First-principles data

[r²SCAN] Au₄Ag, slab model of the (001) surface, ~7 Å thick ({110} of the parent cubic lattice): computed energy band gap = 0.00 eV
[GGA-PBEsol] LiNbO3-type ZnGeO₃ [R3c], (11-20) slab, 5.0 Å slab: surface formation energy = 1.09 J/m²
[GGA-PBEsol] GaAl₂F₉ [Cmmm], substitutional O on the F site (O(F)) (site 4 of 4), on 1 of 18 sublattice sites: energy of substitution = 3.82 eV
[GGA-PBE] Mg₂Zn₂Si₄P₃N₅ [P1]: density ρ = 3.405 g cm⁻³, mean nearest-neighbor separation = 1.945 Å, lattice parameter a = 5.359 Å, b-axis lattice constant = 5.997 Å, c-axis lattice parameter = 6.901 Å, N–neighbour distance averaged over the 2 closest atoms = 1.769 Å
[r²SCAN] α-PbO2-type TiO₂, (001) slab, 7.3 Å slab: VBM depth below vacuum = 6.96 eV; vs experiment: TiO2 (P42/mnm): ionisation energy = 7.36 eV (single crystal, (001) face, photoelectron spectroscopy)
[r²SCAN] SnGeO₂, free-standing 2D crystal: hole effective mass (harmonic mean over directions) = 1.454 m₀
[r²SCAN] Zr₃HfSe₈, substitutional Br on the Se site (Br(Se)) (site 2 of 6) in a sheet, on 1 of 24 sublattice sites (remark: doubtful): electron work function = 4.94 eV
[r²SCAN] In2S3 [R-3c], (10-11) surface, 8.2 Å film: computed energy band gap = 1.82 eV; vs experiment: bulk In2S3 (β, I41/amd): band gap = 2.1 eV (indirect)
[GGA-PBE] Li₃Ag₅ [P3m1], substitutional Zn on the Ag site (Zn(Ag)) (site 4 of 5), Zn doping level: 5%: lattice parameter a = 2.933 Å, c-axis lattice parameter = 18.58 Å, average bond length at the dopant site (12 nearest neighbors) = 2.889 Å, relative change in volume per atom = -0.676 %
[GGA-PBEsol] Y2ScInN4 [P4mm], (110) surface, 4.7 Å film: VBM depth below vacuum = 3.40 eV
[HSE] delafossite LaCuO2 [R-3m]: computed energy band gap = 3.95 eV
[RPBE] WC-type NbN, (11-20) slab, 4.4 Å slab: electron work function = 3.65 eV; vs experiment: NbN (phase not stated): work function = 3.92 eV
[HSE] Hf₃ZrO₈ [P1], neutral O-site vacancy (V(O)) (site 2 of 8), 24 atoms/cell: computed widest DOS gap near the Fermi level EF = 3.278 eV, computed E_gap (HOMO-LUMO) = 1.940 eV
[r²SCAN] TaWGe₂Si₂ [Amm2], (010) slab, 7.0 Å slab: density of states within about 0.2 eV of the Fermi energy = 0.622 states/eV per atom
[optB88-vdW] vacancy-ordered double perovskite Rb2SnBr6 [Fm-3m], Ba substituting for Rb, 1 in 8 (remark: doubtful: it includes the strain energy of another functional's geometry): energy of substitution = -2.12 eV
[AM05] Ag2TaSbO6 [R-3]: hole effective mass (harmonic mean over directions) = 2.018 m₀, Hill shear modulus = 70.24 GPa, aggregate Young's modulus Y (VRH) = 186.3 GPa, highest phonon frequency at q = 0 for the cell used in the calculation = 819.4 cm-1, Poisson's ratio νH in the Hill approximation = 0.327, aggregate compressional wave velocity VP = 5.684 km/s
[GGA-PBE] tetragonal WO₃ [P4/nmm], substitutional Cl on the O site (Cl(O)) (next to 1 W), on 1 of 24 sublattice sites: computed widest DOS gap near the Fermi level EF = 0.718 eV, computed E_gap (HOMO-LUMO) = 0.000 eV; vs experiment: undoped WO3 (P21/c): band gap = 2.7 eV
[GGA-PBEsol] face-centered cubic Rh, (311) slab, 12.5 Å slab: surface formation energy = 2.83 J/m²
[GGA-PBE] MgTa2O6 [P42/mnm], (001) surface, 13.8 Å film (remark: doubtful: it includes the strain energy of another functional's geometry): surface formation energy = 1.99 J/m²
[EAM (force field)] NiAl₅ [Cmmm], (100) slab, 5.9 Å slab: surface formation energy = 1.14 J/m²
[rSCAN] In3Al3N4P2 [P3m1], neutral In-on-Al antisite (next to 3 N and 1 P), 36-atom cell: density of states within about 0.4 eV of the Fermi energy = 0.073 states/eV per atom
[LDA] In4SbP3 [P-43m]: excess enthalpy over a mechanical mixture of F-43m InP and F-43m InSb = 41.27 meV per atom
[WC] Li2ZnSi3 [Cm], As substituting for Si (next to 6 Li, 1 Si and 3 Zn), 1 in 12: density of states within about 0.4 eV of the Fermi energy = 0.204 states/eV per atom
[PET-OMat-S (machine-learned potential)] Mn₂ZnAl [P4/mmm]: incompressibility = 103 GPa